First-principles data

Compound; Symmetry; Case; Functional; Remark; Result; experimental value
ordered Sn0.1Ge0.9; Imm2; -3% (100) biaxial strain; r2SCAN; -; "a 4.141 Å; cell parameter along the b axis 19.78 Å; lattice constant c 5.591 Å; density 5.601 g/cm^3; average distance from each atom to its closest neighbor 2.424 Å; shortest Sn–neighbor distance in the first coordination shell 2.568 Å"; -
ordered AlSb0.5As0.5; Ima2; -; PBEsol; -; computed electronic band gap 0.45 eV; -
K1 La1 O6 Ti2; Fm-3m; -; PET-OMAD-S+D3(BJ) (machine-learned potential); -; volume per atom 11.6 Å³/atom; -
ordered Mo0.75W0.25Se2; Imm2; +2.4% (010) biaxial strain; PBE+D3(BJ); -; volume per atom 20.5 Å³/atom; -
niobium oxydiiodide; C2; -1% [001] uniaxial strain; r2SCAN+rVV10; -; computed electronic band gap 1.06 eV; NbOI2 (C2): optical gap = 1.74 eV (nanostructure, 100 nm, optical absorption)
Bi1 H4 Li4; I4/m; -; PBEsol; doubtful; "average distance from each atom to its closest neighbor 1.971 Å; lattice constant c 3.703 Å"; -
ordered YGa0.5In0.5N2; R3m; -; PBE; -; electron band mass 0.32 mₑ; -
potassium diiodoargentate(I); P-3m1; -; PBEsol; -; lowest optical phonon frequency at Γ (imaginary shown as negative) 51.88 cm^-1; -
Ge1 Sb2 Se1 Te3; -; 2D slab, uniaxial strain of +3.6% in the sheet plane, transverse to the shortest primitive vector; LDA; doubtful; ionisation energy 5.78 eV; -
Al2 Co1 Ni2 Pt1; P4mm; -; PBE; -; "average DOS within approximately ±0.2 eV of the Fermi level 0.839 states/eV per atom; DOS spin polarization near EF -41.88 %; maximum local spin moment 1.233 Bohr magnetons; orientationally averaged unscreened plasma frequency 4.286 eV; basal-plane Drude plasma energy ħω_p 4.535 eV; Drude plasma frequency for light polarized along c 3.739 eV"; -
cubic NaTaO3; Pm-3m; +4.5% shear strain between [110] and [001]; LDA; -; "energy relative to the unstrained structure 6.006 meV atom⁻¹; τ_shear 3.539 GPa"; -
L12 Fe3Pt; Pm-3m; at 3 GPa; MACE-MPA-0 (machine-learned potential); -; volume per atom 12.9 Å³/atom; Fe3Pt (Pm-3m) at ambient pressure: volume = 14.49 Å³/atom (diffraction)